r²SCAN+U gives KMnCl3 (Pnma, No. 62) a density ρ of 2.68 g/cm^3 and an E_compound − E_competing phases of 5 meV per atom. Experimentally, KMnCl3 (tetragonal perovskite) has a density of 2.67 g/cm³ (flotation in toluene). GGA-PBEsol gives SrUTi2O6 (Pmn2_1, No. 31) (compare: mixture) a volume V from the PBE functional revised for solids (PBEsol) of 11.71 Å3/atom, a PBEsol formation enthalpy ΔH_f at 0 K of -3.047 eV/atom and a PBEsol max. site moment of 1.86 μ_B. r²SCAN+rVV10 gives K9I8 (P-3m1, No. 164) a volume per atom of 45.5 Å3/atom. r2SCAN meta-GGA gives MgCl2·H2O (P2_1, No. 4) a calculated direct band gap of 6.14 eV. r²SCAN+rVV10 fit to orders, Monte Carlo predicts that rutile MnF2 has a T_N (fit to magnetic configurations) of 101 K. As measured, it has a Néel temperature of 67.5 K (rutile). GGA-PBE gives B2 LuIr (Pm-3m, No. 221) a shear elastic modulus of 46 GPa and an elastic modulus of 125 GPa. G0W0 from r²SCAN, before the exciton predicts that NaAlTe2 (I4/mcm) has a calculated G0W0 band gap without excitonic effects of 2.64 eV. r²SCAN+U gives CrNbF6 (I4/m) an E_form of -3.05 eV/atom. r2SCAN meta-GGA gives Li3CuF6 (R3, No. 146) a volume per atom of 9.5 Å3/atom. spin-polarised G0W0 from HSE06 (with PBE+U's spin-orbit coupling added) predicts that α-FeF3 (start: HSE06) has a HSE06+G0W0 band gap with spin-orbit coupling of 7.95 eV, a conduction band edge spin splitting (HSE06+G0W0 with SOC) of 0.00 eV and an E(lowest empty d) − E_CBM (G₀W₀/HSE06 + SOC) of 0.00 eV. DD-r²SCANH with spin-orbit coupling gives BaMg2P2 (Pnma, No. 62) a difference between the lowest direct and fundamental band gaps (E_dir − E_g) in DD-r2SCANH of 0.00 eV. r²SCAN+rVV10 gives IrTeCl (P6_3/mmc, No. 194) a density ρ of 7.83 g/cm^3, an E_compound − E_competing phases of 78 meV per atom and a cohesive energy E_c of 4.24 eV/atom. r2SCAN meta-GGA predicts that MnOsSi2 (Fm-3m) has a net spin moment of 0.15 μB/atom. HSE06 hybrid DFT predicts that Mg3B2N4 (P4_2/mcm, No. 132) has a calculated VBM–CBM gap of 3.52 eV. r2SCAN meta-GGA predicts that NiZr4S8 (C2/m, No. 12) has an E_form of -1.62 eV/atom. HSE06 hybrid DFT predicts that Lu10O11(SeO3)4 (P1, No. 1) has a net spin moment of 0.00 μB/atom. r2SCAN meta-GGA gives FeCo2Ir2 (P63/mmc) a highest magnetic moment on any atom of 2.96 μ_B, a magnetic polarization J of 0.22 T, a magnitude of the spin polarisation P at the Fermi energy of 26 % and a lowest energy among non-FM spin configurations, referenced to FM of -67 meV per magnetic atom. PBE+U predicts that Mn4F15 (C2) (remark: the magnetic order is undecided) has a highest magnetic moment on any atom of 3.07 μ_B, a magnetic polarization J of 0.55 T and a lowest energy among non-FM spin configurations, referenced to FM of 0.0 meV per magnetic atom. r2SCAN meta-GGA gives LiMn2FeC (P4/mmm) an E_form of 0.07 eV/atom. r2SCAN meta-GGA gives Hf2ZrO3 (P-62m) (no spin) a density ρ of 10.95 g/cm^3, a cohesive energy E_c of 7.30 eV/atom and a density of states at the Fermi level of 0.01 per eV per atom. r²SCANh predicts that TlCl (Pm-3m, No. 221) has a calculated VBM–CBM gap of 3.02 eV. In experiments on it, the band gap is 3.2 eV (single crystal, luminescence excitation spectra). GGA-PBE gives MnSbO4 (P-1, No. 2) an E_form of -1.44 eV/atom. r2SCAN meta-GGA gives KPt4BAs2 (P4/mmm, No. 123) (non-spin-polarized) a calculated VBM–CBM gap of 0.00 eV. GGA-PBE predicts that CrHSeS (Imma, No. 74) has a volume per atom of 17.2 Å3/atom.